DFT results

Crystal; Space group; Case; Functional; Remark; Result; experiment
dicobalt phosphide; Fm-3m; +1.5% biaxial strain parallel to (001); DFT-PBEsol; -; "theoretical density 7.315 g cm⁻³; mean nearest-neighbour (NN) spacing 2.222 angstrom; shortest P nearest-neighbour distance 2.222 angstrom; distance from phosphorus to the furthest atom in its first coordination sphere 2.222 angstrom; strain perpendicular to the (001) plane -0.834 %"; unstrained Co2P (C23, Pnma): density = 7.5 g/cm³
indium(II) telluride; P6_3/mmc; -; PBE+D3(BJ); -; bulk modulus B0 23 GPa; InTe (I4/mcm): bulk modulus = 28.7 GPa (high-pressure diffraction)
Ti5NbO12; C2/m; -; GFN1-xTB (tight binding); -; volume 9.4 Å³/atom; -
wurtzite SiGe; P63mc; -3.6% uniaxial strain along [0001]; DFT-r2SCAN; -; min. optical phonon freq. at Γ (imag. as negative) 65.77 cm⁻¹; -
HFeSe2; Pnnm; +2% (001) biaxial strain, out-of-plane dimension fixed; DFT-PBE; -; "highest spin moment of any atom 1.000 Bohr magnetons; E_strain 7.372 meV per atom; ⟨σ∥⟩ (tension positive) 3.559 GPa"; -
Li2TaNbO6; R-3; +2.4% uniaxial strain along [1-100], other dimensions held; DFT-PBE; doubtful; electron band mass 0.62 mₑ; -
MgEuF4; Cmcm; -; PBE+U; -; "lattice parameter along the a axis 4.089 angstrom; cell length b 14.93 angstrom; unit cell dimension c 5.605 angstrom"; -
SnRbCsBr2Cl4; I-4m2; [100]–[001] shear strain: +4.5%; GLLB-SC; doubtful; directionally averaged hole effective mass (harmonic mean) 1.822 mₑ; -
cubic double perovskite barium yttrium niobate; -; -; DFT-PBEsol; -; calculated band gap 3.01 eV; band gap = 3.8 eV (powder, diffuse reflectance)
ZrAl2PbO6; R32; -; DFT-PBE; doubtful: it includes the strain energy of another functional's geometry; formation energy from the elements -2.48 eV/atom; -
MoTi3CN3; Amm2; -; DFT-r2SCAN; doubtful: it includes the strain energy of another functional's geometry; formation energy from the elements -1.37 eV/atom; -
Pd5Ca; P6/mmm; -; DFT-PBE; -; "density of states within about 0.2 eV of the Fermi energy 0.935 states/eV per atom; Voigt–Reuss–Hill shear modulus 50.75 GPa; polycrystalline Young's modulus (Hill) 132.9 GPa; stiffness matrix element C11 173.6 GPa; stiffness matrix element C12 80.36 GPa; stiffness matrix element C13 79.88 GPa"; -
PtFe2; R32; -; DFT-PBEsol; -; "density of states within about 0.2 eV of the Fermi energy 1.050 states/eV per atom; spin polarisation in the vicinity of the Fermi level -54.16 %; highest spin moment of any atom 2.688 Bohr magnetons"; -
Ca2BiNbO6; P4/mmm; -; DFT-PBE; doubtful; density of states within about 0.2 eV of the Fermi energy 0.141 states/eV per atom; -
CuPt-ordered GaAlAs2; R3m; -1.5% uniaxial strain along [0001]; DFT-PBE; -; volume 23.6 Å³/atom; -
BiAuBr4; Cmmm; -; DFT (LDA); -; calculated band gap 0.49 eV; -
Ni2PtFe; P-6m2; -; LAK; -; magnetic moment per atom 1.17 μ_B/atom; -
Zn2SSe; R3m; -; Stillinger-Weber (force field); -; volume 21.4 Å³/atom; -
AlRbPBr; Cc; -; DFT-PBEsol; -; "theoretical density 2.974 g cm⁻³; mean nearest-neighbour (NN) spacing 2.649 angstrom; lattice parameter along the a axis 7.604 angstrom; cell length b 12.05 angstrom; unit cell dimension c 5.896 angstrom; β (conventional cell) 112.6 degrees"; -
Ir2PtTiSi4; Pm; [001] axis strained uniaxially by +1.5%; DFT-PBEsol; -; calculated band gap 0.00 eV; -
ZnCd3Se2Te2; Cm; uniaxial [001] strain of -3%, laterally clamped; DFT-PBE; -; "directionally averaged hole effective mass (harmonic mean) 0.210 mₑ; E_strain 6.570 meV per atom; σ_uniaxial (tensile > 0) -2.082 GPa"; -
Li4Cl3Br; Cmmm; [100] axis strained uniaxially by -2%; vdW-DF2; -; min. optical phonon freq. at Γ (imag. as negative) 88.17 cm⁻¹; -
Cs4P3Cl3; Cm; -; DFT-PBEsol; -; volume 38.6 Å³/atom; -
Mn6InSb; P-6m2; spins ferromagnetic; DFT-PBE; -; calculated band gap 0.00 eV; -
NiRu; P4/mmm; -; MACE-MPA-0 (machine-learned potential); -; volume 12.5 Å³/atom; -
SnSi3O8; C2/m; P = 9 GPa; WC; -; volume 8.7 Å³/atom; -
half-Heusler FeTaSb; F-43m; -; DFT-PBEsol; -; formation energy from the elements -0.36 eV/atom; -
MoNb; Pm-3m; -; DFT-PBE; without LO-TO splitting; highest optical phonon frequency at Γ 249 cm⁻¹; -
TiSiC2; Cm; -2.4% biaxial strain in the (001) plane; DFT-r2SCAN; -; directionally averaged hole effective mass (harmonic mean) 0.908 mₑ; -
NbTi4Zr2N7; R-3m; -; r2SCAN+rVV10; -; density of states within about 0.4 eV of the Fermi energy 0.389 states/eV per atom; -
rhombohedral germanium(II) selenide; R3m; -1% biaxial strain parallel to (0001); DFT-PBEsol; without LO-TO splitting; highest optical phonon frequency at Γ 124 cm⁻¹; unstrained GeSe (gamma, hexagonal layered, P63mc): highest zone-centre phonon = 269 cm⁻¹ (Raman spectroscopy)
Al2MgCGe; P3m1; [0001] axis strained uniaxially by +1.2%; DFT-r2SCAN; -; volume 15.4 Å³/atom; -